Calculated properties

CsCl-type RhIn in Pm-3m, +0.8% biaxial strain in the (110) plane; r2SCAN; wavenumber of the lowest-lying optical phonon at the Brillouin zone centre (negative if imaginary) 163.1 1/cm
V5HfC3N3 in P3m1, no. 156; AM05 (remark: doubtful: it includes the strain energy of another functional's geometry); formation energy per atom -0.87 eV per atom
MgSn2Sb2 in Cmc21; r2SCAN; N(E) within ~0.2 eV of EF 0.170 states/eV per atom; G_Hill 11.55 GPa; VRH-averaged elastic modulus E 30.63 GPa; Hill-averaged Poisson ratio 0.326; polycrystalline longitudinal sound velocity 2.796 km/s; speed of sound (shear waves, polycrystal) 1.420 km/s
NbNa2O3F in I4mm, no. 107; HSEsol; calculated minimum direct energy gap 4.066 eV
K2GeSeTe in P2_1/m, no. 11; PBEsol; volume 35.1 A^3/atom
Tl3AsO4 in P6_3, no. 173; PBEsol; static relative permittivity 13.2
NaAg2InCl6 in R3; LDA; formation energy per atom -1.12 eV per atom
Zr3SeS2 in R32, no. 155; HSE06; speed of sound (shear waves, polycrystal) 3.834 km/s; Debye temperature ΘD from the average sound velocity 480.1 K
CuZn2Ga in Pmm2; r2SCAN; bulk resistivity at room temperature 8.5 micro-ohm cm
NbTaP2 in Pmm2, no. 25, +0.75% biaxial strain in the (010) plane; r2SCAN; volume 16.0 A^3/atom
PdPt5Ge3 in Amm2; r²SCAN+rVV10 (remark: doubtful: it includes the strain energy of another functional's geometry); formation energy per atom -0.42 eV per atom
MnFeCo2Ni8 in Fmm2; r2SCAN; volume 10.9 A^3/atom
monoclinic Ga2S3 in Cc, -1% uniaxial strain along [010]; HSE06; wavenumber of the lowest-lying optical phonon at the Brillouin zone centre (negative if imaginary) 72.80 1/cm
MgTe in F-43m; DD-RSH-CAM; calculated minimum direct energy gap 3.620 eV; vs lab value: band gap 3.6 eV
Ag3BiS4 in C2/m; PBEsol; N(E) within ~0.2 eV of EF 0.375 states/eV per atom
HfY2As3 in P-3m1, no. 164; PBEsol; ρλ figure of merit for basal-plane transport 19.32 10⁻¹⁶ Ω m²; out-of-plane (c-axis) ρλ product 37.30 10⁻¹⁶ Ω m²; Hill-averaged Poisson ratio 0.237; polycrystalline longitudinal sound velocity 4.997 km/s; speed of sound (shear waves, polycrystal) 2.935 km/s; Debye temperature ΘD from the average sound velocity 345.7 K
NaKPH in P3m1, no. 156; r²SCAN+D3(BJ)-ATM; harmonic mean of the directional hole effective masses 1.073 mₑ
Al3Ga2P3As2 in Imm2, no. 44; PBEsol; calculated minimum direct energy gap 1.453 eV
AlLuCO in R-3m, no. 166; PBEsol; bulk modulus B0 171 GPa
Sr2CAs2ClBr in Cm, no. 8, -1% uniaxial strain along [010]; HSE06; calculated minimum direct energy gap 1.971 eV; E(ε) − E(0) 0.161 meV per atom; tension-positive uniaxial stress -0.171 GPa
Ti4Se7S in Cm; r2SCAN; calculated energy gap 0.00 eV
zinc-blende BP in F-43m, no. 216; r2SCAN; calculated energy gap 1.44 eV; vs lab value: band gap 2.1 eV
BiTlS2 in R-3m, no. 166, at 1 GPa; PET-OMat-S (machine-learned potential); volume 27.1 A^3/atom; vs lab value: BiTlS2 (R-3m) at ambient pressure: volume 26.59 Å³/atom (295 K, diffraction)
Nb8Tl in Fmmm; PBEsol; bulk modulus B0 176 GPa